1. Ba1 Ca1 Hf2 O6 (Pmm2): mBJ CBM effective mass 0.75 m0
2. Co (Fm-3m): GGA-PBEsol N(E) within ~0.2 eV of E$_F$ 1.143 states/eV per atom, mean Fermi speed 3.740 10⁵ m/s, electron spin polarization in an energy window around E$_F$ -74.04 %, Hill-averaged shear modulus G$_H$ 115.3 GPa, modulus of elasticity (Hill average) 298.9 GPa, elastic stiffness coefficient c$_{11}$ 333.6 GPa [experiment: Young's modulus = 199.7 GPa (β (fcc), 298 K), C11 = 225 GPa (298 K); Co (P63/mmc): shear modulus = 79.3 GPa]
3. CsCo2Se2 (I4/mmm): r²SCAN (remark: doubtful) orbital moment of the most magnetic element 0.099 Bohr magnetons
4. In$_2$AuNi$_3$ (P6/mmm): GGA-PBEsol (remark: without LO-TO splitting) highest Γ-point phonon frequency 250 cm-1